{"compound": "LuScNb2Si2", "space_group": "Pmma", "method": "DFT-HSE06", "density of states within about 0.4 eV of the Fermi level [states/eV per atom]": 0.631}
{"compound": "YScTl2Se4", "space_group": "No. 10", "method": "PET-OMAD-S (machine-learned potential)", "lowest optical phonon at the zone centre (negative if imaginary) [cm⁻¹]": 29.13}
{"compound": "Lu3TlC", "space_group": "No. 221", "method": "DFT-PBEsol", "density of states within about 0.2 eV of the Fermi level [states/eV per atom]": 0.116, "shear modulus (Hill average) [GPa]": 80.09, "Young's modulus (Hill average) [GPa]": 187.6, "elastic constant C11 [GPa]": 216.1, "elastic constant C12 [GPa]": 34.52, "elastic constant C44 [GPa]": 73.67}
{"compound": "SrBaO4", "space_group": "No. 12", "method": "DFT-PBEsol", "lowest optical phonon at the zone centre (negative if imaginary) [cm⁻¹]": 49.18, "mean electronic relative permittivity": 3.549, "long-wavelength refractive index (mean over directions)": 1.884}
{"compound": "ZnTe", "space_group": "F-43m", "method": "DFT (LDA)", "calculated band gap [eV]": 1.07, "expt.": "band gap = 2.2 eV (approximate)"}
{"compound": "V5W2", "space_group": "No. 166", "method": "DFT-HSE06", "calculated band gap [eV]": 0.00}
{"compound": "InNi4", "space_group": "No. 71", "method": "DFT-PBEsol", "density of states within about 0.2 eV of the Fermi level [states/eV per atom]": 1.213, "spin polarisation near the Fermi level [%]": -48.33, "largest spin moment on one atom [μB]": 0.449}
{"compound": "Ti4TaCrB4", "space_group": "P3m1", "system": "on the lattice of Ti4TaCrC4", "method": "DFT-PBEsol", "net moment [μB per atom]": 0.11}
{"compound": "BaLaPd2As2", "space_group": "No. 164", "method": "PBEsol+SOC", "density of states within about 0.2 eV of the Fermi level [states/eV per atom]": 0.293}
{"compound": "Hf3Ge2", "space_group": "No. 127", "system": "biaxial ε_∥ = -3.6%, (001) plane", "method": "HSEsol+SOC", "calculated band gap [eV]": 0.00, "expt.": "unstrained Hf3Ge2 (P4/mbm): band gap = 0 eV (metallic, no gap)"}
{"compound": "K2ZrPoO6", "space_group": "P4/mmm", "system": "P4/mmm order with 33% unlike pairs", "method": "DFT-PBEsol", "density of states within about 0.4 eV of the Fermi level [states/eV per atom]": 0.482, "energy relative to the Fm-3m order [meV/atom]": 64.82}
{"compound": "Mg2LaTaO6", "space_group": "No. 146", "method": "DFT-HSE06", "volume [Å³ per atom]": 12.0}
{"compound": "Zr4Au4AlGa3", "space_group": "No. 215", "system": "under uniaxial strain of +2% in the [001] direction", "method": "r2SCAN+SOC", "calculated smallest direct gap [eV]": 0.628}
{"compound": "CaMgTa4O10", "space_group": "No. 38", "method": "DFT-HSE06", "calculated smallest direct gap [eV]": 1.542}
{"compound": "TeP2O6F2", "space_group": "No. 147", "method": "PBEsol+D3(BJ)", "hole mass (harmonic mean over directions) [m_e]": 2.555}
{"compound": "C3H12AlN", "space_group": "No. 160", "method": "DFT-HSE06", "remark": "doubtful", "mean electron mass [electron masses]": 1.71}
{"compound": "MgTi3N", "space_group": "No. 221", "method": "DFT (LDA)", "Poisson's ratio (Hill average)": 0.254, "longitudinal speed of sound in a polycrystal [km/s]": 8.117, "transverse speed of sound in a polycrystal [km/s]": 4.662, "elastic Debye temperature [K]": 639.6}
{"compound": "Al5Te6", "space_group": "No. 12", "method": "DFT-HSE06", "remark": "without LO-TO splitting", "top optical phonon [cm⁻¹]": 302}
{"compound": "Ni2CuSn2", "space_group": "No. 156", "method": "DFT-r2SCAN", "energy of formation [eV per atom]": -0.15}
{"compound": "Ca3Ga2O6", "space_group": "No. 139", "system": "under uniaxial strain of +1% in the [100] direction", "method": "GW (G₀W₀@PBE)", "calculated smallest direct gap [eV]": 3.976, "median energy of the optical transitions [eV]": 10.22}
{"compound": "VMoNi8", "space_group": "No. 83", "method": "vdW-DF-C09", "calculated band gap [eV]": 0.00}
{"compound": "H-phase Ti2AlN", "system": "biaxial ε_∥ = -1.5%, (11-20) plane", "method": "MACE-MPA-0 (machine-learned potential)", "energy relative to the unstrained cell [meV/atom]": 7.157, "mean in-plane stress, positive in tension [GPa]": -5.909}
{"compound": "In2Ti2O7", "space_group": "No. 12", "system": "biaxial ε_∥ = -2%, (001) plane", "method": "vdW-DF", "calculated smallest direct gap [eV]": 2.969}
{"compound": "TiW2CrN4", "space_group": "No. 156", "system": "P3m1 chemical order, 9% hetero-pairs", "method": "DFT-r2SCAN", "volume [Å³ per atom]": 9.6}